Crystal & Space group & System & Theory & Result & expt. \\
\hline
Ti3Cu & Pm-3n & - & LDA & density of states within about 0.2 eV of the Fermi energy 1.237 states/eV per atom; VRH shear modulus G 59.43 GPa; Young's modulus E in the Hill approximation 156.9 GPa; second-order elastic constant C$_{11}$ 250.4 GPa; second-order elastic constant C$_{12}$ 93.21 GPa; second-order elastic constant C$_{44}$ 49.23 GPa & - \\
MnFeS2 & P-4m2 & - & LDA & density of states within about 0.2 eV of the Fermi energy 1.437 states/eV per atom; average Fermi velocity 1.798 10⁵ m/s; spin polarization around the Fermi energy -29.44 %; highest spin magnetic moment among all atomic sites 0.650 μB & - \\
monoclinic VF$_2$Cl$_2$ & P2/c & at 4.5 GPa & optPBE-vdW & density of states within about 0.2 eV of the Fermi energy 0.690 states/eV per atom; spin polarization around the Fermi energy 100 %; highest spin magnetic moment among all atomic sites 1.031 μB & - \\
tetragonal Pt$_2$YLaB$_2$N$_2$ & P4mm & - & r2SCAN & density of states within about 0.2 eV of the Fermi energy 0.254 states/eV per atom & - \\
tetragonal AlTi$_2$HfB & P4/mmm & - & PBEsol & density of states within about 0.2 eV of the Fermi energy 0.579 states/eV per atom & - \\
fcc Ir & - & biaxial ε$_∥$ = +1.6%, (111) plane & r2SCAN & density of states within about 0.2 eV of the Fermi energy 0.930 states/eV per atom; average Fermi velocity 7.783 10⁵ m/s; ħω_p (directional average) 10.56 eV; basal-plane Drude plasma energy ħω_p 10.58 eV; ω$_p$ ∥ c 10.54 eV; ρ$_{0λ}$ averaged over transport directions 3.783 10⁻¹⁶ Ω m² & Ir (Fm-3m): product of resistivity and mean free path 3.8 10⁻¹⁶ Ω m² (film, 295 K, by Fuchs' model, Fuchs-Sondheimer fit of resistivity against thickness) \\
Mo2Ru2CN & Imm2 & - & HSE12s+SOC & density of states within about 0.2 eV of the Fermi energy 0.534 states/eV per atom & - \\
tetragonal AuTiZr$_2$ & P4/mmm & biaxial ε$_∥$ = -1.6%, (100) plane & PBEsol & density of states within about 0.2 eV of the Fermi energy 0.856 states/eV per atom; average Fermi velocity 2.673 10⁵ m/s; elastic strain energy 5.684 meV atom⁻¹; average in-plane normal stress (+ tensile, − compressive) -2.990 GPa & - \\